Q: What does DFT-r2SCAN give for Se replacing Si (Se_{Si}) in eulytine (Bi4Si3O12) (on 1 of 6 sublattice sites)?
A: The computed largest energy gap near the Fermi level is 3.201 eV and the computed E_LUMO − E_HOMO is 3.201 eV.
As measured, undoped Bi4Si3O12 (I-43d) has an optical gap of 4.35 eV (single crystal, transmission cut-off wavelength).

Q: What does DFT-PBEsol give for the (110) surface plane of TaPt (space group No. 129) (14.2 Å thick) (remark: doubtful)?
A: The density of states within about 0.2 eV of the Fermi energy is 0.643 states/eV per atom.

Q: What does DFT-r2SCAN give for a neutral C monovacancy (V_{C}) (site 2 of 3) in Ti6Cr2C3N5 (space group No. 1) (calculated in a cell of 32 atoms)?
A: The density of states within about 0.4 eV of the Fermi energy is 0.315 states/eV per atom, the spin polarisation near the Fermi level is -8.04 %, the net spin magnetization integrated over the cell is 8.773 μB and the maximum local spin moment is 2.366 μB.

Task: estimate the DFT-r2SCAN result for Re replacing Mo (Re_{Mo}) (site 2 of 2) in α-NiMoO4 (on 1 of 4 sublattice sites).
Answer: net spin magnetization integrated over the cell 7 μB and maximum local spin moment 1.657 μB

Q: What does PET-MAD-S 1.6 (machine-learned potential) give for TaRu3Al2 (space group No. 123)?
A: The elastic constant C44 is 101.1 GPa, the ν_VRH is 0.259, the polycrystalline longitudinal elastic wave velocity vl is 5.914 km/s, the shear sound speed (polycrystalline) is 3.374 km/s and the ΘD (elastic) is 460.9 K.

Q: What does r2SCAN+SOC give for the (100) surface of Ti2NbZn (space group I4/mmm) (3.9 Å film)?
A: The computed electronic band gap is 0.00 eV.

Q: What does DFT-r2SCAN give for a neutral Ge monovacancy (V_{Ge}) (site 2 of 3) in Ca2Pt3NiGe4 (space group No. 115) (supercell size: 30 atoms, reference: pure elements) (remark: doubtful)?
A: The defect formation energy is 1.00 eV.

Q: What does DFT-HSE06 give for P replacing N (P_{N}) (next to 1 Al, 2 Ga and 1 In) in InGa5Al2N8 (space group No. 21) (on 1 of 16 sublattice sites)?
A: The computed largest energy gap near the Fermi level is 2.258 eV and the computed E_LUMO − E_HOMO is 2.258 eV.